DFT results

DFT (LDA) gives ordered Al₀.₇₅In₀.₂₅ (No. 221) (-1.5% equibiaxial strain in (111)) (remark: without LO-TO splitting) a highest zone-center phonon of 263 cm-1.
DFT (LDA) gives CuCl (No. 129) (remark: without LO-TO splitting) a highest zone-center phonon of 267 cm-1. Experimentally, CuCl (F-43m) has a highest zone-centre phonon of 166 cm⁻¹ (4.2 K, inelastic neutron scattering).
DFT (PBEsol) predicts that KRbBi₂F₈ (No. 10) (remark: without LO-TO splitting) has a highest zone-center phonon of 421 cm-1.
DFT (PBE) predicts that GaAl3N4 (P-43m) (remark: without LO-TO splitting) has a highest zone-center phonon of 692 cm-1.
SevenNet-l3i5 (machine-learned potential) predicts that BaAl₂HfO₆ (No. 123) (remark: without LO-TO splitting) has a highest zone-center phonon of 954 cm-1.
MACE-MPA-0 (machine-learned potential) predicts that InGaSb2N4 (Pm) (remark: without LO-TO splitting) has a highest zone-center phonon of 599 cm-1.
Stillinger-Weber (force field) predicts that Cd₃Zn₂S₄Se (No. 160) (remark: without LO-TO splitting) has a highest zone-center phonon of 443 cm-1.
rigid-ion Morse (force field) gives Mg₂ZnO₃ (No. 164) (uniaxial strain ∥ [0001]: +2%) (remark: without LO-TO splitting) a highest zone-center phonon of 701 cm-1.
PBE+D3(BJ) predicts that CdHgBr₂I₂ (No. 115) (remark: without LO-TO splitting) has a highest zone-center phonon of 169 cm-1.
SevenNet-l3i5 (machine-learned potential) gives AgAlO₂ (No. 194) (remark: without LO-TO splitting) a highest zone-center phonon of 681 cm-1. Experimentally, AgAlO2 (3-layer polytype, R-3m) has a highest zone-centre phonon of 711 cm⁻¹ (powder, Raman).
DFT (r2SCAN) predicts that PtPdSi (F-43m) (remark: without LO-TO splitting) has a highest zone-center phonon of 326 cm-1.
DFT (PBE) predicts that CaTiO3 (Amm2) (remark: without LO-TO splitting) has a highest zone-center phonon of 623 cm-1.
PET-OMat-S (machine-learned potential) gives Si₂CGe (No. 115) (remark: without LO-TO splitting) a highest zone-center phonon of 598 cm-1.
DFT (PBEsol) gives CsSnI₂Br perovskite (No. 123) (uniaxial strain ∥ [100]: -1.5%) (remark: without LO-TO splitting) a highest zone-center phonon of 72 cm-1.
DFT (PBE) predicts that SnSi3O8 (P3) (remark: without LO-TO splitting) has a highest zone-center phonon of 1189 cm-1.
PET-OMat-S (machine-learned potential) gives Pb₅Ge₇ (No. 5) (remark: doubtful: it relaxed to a cell whose proportions differ from the given one's by over 8%; without LO-TO splitting) a highest zone-center phonon of 198 cm-1.